{"compound": "V2Mo3Ge2Si", "space_group": "Ibam", "method": "DFT-PBE", "maximum spin magnetic moment on a single atom [μB]": 0.000}
{"compound": "ZrVO4", "space_group": "Pmc21", "system": "lattice parameters set to TiVO4 values", "method": "HSEsol", "maximum spin magnetic moment on a single atom [μB]": 0.754}
{"compound": "LiVOF2", "space_group": "C2/c", "method": "PBE+U", "maximum spin magnetic moment on a single atom [μB]": 1.900}
{"compound": "huntite-type GdCr3B4O12", "method": "PBE+U", "maximum spin magnetic moment on a single atom [μB]": 6.850}
{"compound": "RbMn3As5O19", "space_group": "Cm", "method": "PBE+U", "maximum spin magnetic moment on a single atom [μB]": 3.240}
{"compound": "FeTaO4", "space_group": "P21/c", "measured": "FeTaO4 (P42/mnm): ordered moment = 2.96 μB (for Fe, 77 K)", "method": "LDA+U", "remark": "not the ground state", "maximum spin magnetic moment on a single atom [μB]": 4.146}
{"compound": "RbCr2Mn2O8", "space_group": "C2/m", "method": "DFT (r2SCAN)", "maximum spin magnetic moment on a single atom [μB]": 3.060}
{"compound": "GdFe5Ge7", "space_group": "Imm2", "method": "PBE+U", "maximum spin magnetic moment on a single atom [μB]": 6.940}
{"compound": "NiSnV2O8", "space_group": "C2/m", "method": "rSCAN", "maximum spin magnetic moment on a single atom [μB]": 1.654}
{"compound": "Na3LiMnO3", "space_group": "Cc", "method": "PBE+U", "maximum spin magnetic moment on a single atom [μB]": 4.450}
{"compound": "CdMnS2", "space_group": "Cm", "method": "rSCAN", "maximum spin magnetic moment on a single atom [μB]": 4.252}
{"compound": "SrNi4O7", "space_group": "C2/c", "method": "DFT (r2SCAN)", "maximum spin magnetic moment on a single atom [μB]": 1.770}
{"compound": "Y3Rh2Ni2Ge4", "space_group": "Immm", "method": "DFT-PBE", "maximum spin magnetic moment on a single atom [μB]": 0.000}
{"compound": "FeC2N2S2", "space_group": "P-1", "measured": "FeC2N2S2 (C2/m): ordered moment = 4.95 μB (for Fe, 10 K, neutron powder diffraction)", "method": "rVV10", "maximum spin magnetic moment on a single atom [μB]": 1.572}
{"compound": "CdMnTe2", "space_group": "Cmmm", "system": "+2% biaxial strain in the (100) plane", "method": "DFT-PBE", "maximum spin magnetic moment on a single atom [μB]": 4.088, "strain-induced change in total energy [meV atom⁻¹]": 5.506, "mean in-plane stress (negative in compression) [GPa]": 1.565}
{"compound": "MgMnOS", "space_group": "Cm", "system": "uniaxial strain ∥ [100]: +3.6%", "method": "PBEsol+U", "maximum spin magnetic moment on a single atom [μB]": 4.140}
{"compound": "BaNiP2O7", "space_group": "P-1", "method": "PBE+U", "maximum spin magnetic moment on a single atom [μB]": 1.810}
{"compound": "Lu2Fe3Co4B3", "space_group": "P6/mmm", "method": "DFT-PBE", "maximum spin magnetic moment on a single atom [μB]": 1.920}
{"compound": "Tl2VO3", "space_group": "Pnma", "method": "PBE+U", "maximum spin magnetic moment on a single atom [μB]": 1.050}
{"compound": "LaCo9Pt2", "space_group": "P4/mbm", "method": "DFT-PBE", "maximum spin magnetic moment on a single atom [μB]": 1.680}
{"compound": "Cs6MnFeO5", "space_group": "Cm", "method": "PBE+U", "maximum spin magnetic moment on a single atom [μB]": 4.430}
{"compound": "Zr6Mn7Ga8Ge8", "space_group": "I4/mmm", "method": "DFT-PBE", "maximum spin magnetic moment on a single atom [μB]": 3.060}
{"compound": "EuFe4Ga4Al4", "space_group": "I4/mmm", "method": "PBE+U", "maximum spin magnetic moment on a single atom [μB]": 6.700}
{"compound": "Li2CaCoF7", "space_group": "Ima2", "method": "DFT (r2SCAN)", "maximum spin magnetic moment on a single atom [μB]": 3.240}
{"compound": "CdCl2-type CoCl2", "space_group": "R-3m", "system": "+1.6% uniaxial strain along [11-20]", "measured": "unstrained CoCl2 (rhombohedral, R-3m): ordered moment = 3 μB (for Co, neutron diffraction)", "method": "B3LYP", "maximum spin magnetic moment on a single atom [μB]": 2.645}
{"compound": "Ag2CoInF7", "space_group": "Imma", "method": "DFT (r2SCAN)", "maximum spin magnetic moment on a single atom [μB]": 2.770}
{"compound": "V6W6Fe", "space_group": "R-3m", "method": "DFT-PBE", "maximum spin magnetic moment on a single atom [μB]": 1.120}
{"compound": "K2Ni12As7", "space_group": "P-6", "method": "DFT-PBE", "maximum spin magnetic moment on a single atom [μB]": 0.000}
{"compound": "PtFe", "space_group": "Pm-3m", "measured": "PtFe (CuAuI type, P4/mmm): ordered moment = 2.8 μB (for Fe, 300 K, ordered, moment parallel to c, neutron diffraction)", "method": "DFT-PBEsol", "remark": "not the ground state", "maximum spin magnetic moment on a single atom [μB]": 2.969}
{"compound": "W3MoCrN5", "space_group": "P3m1", "system": "uniaxial strain ∥ [0001]: +1%", "method": "DFT-PBEsol", "remark": "doubtful", "maximum spin magnetic moment on a single atom [μB]": 0.491}
{"compound": "zincochromite (ZnCr2O4)", "system": "spin-polarized, FM", "method": "DFT-PBEsol", "maximum spin magnetic moment on a single atom [μB]": 2.395}
{"compound": "LaFeSe3", "space_group": "R3m", "method": "DFT-PBE", "remark": "doubtful", "maximum spin magnetic moment on a single atom [μB]": 2.839}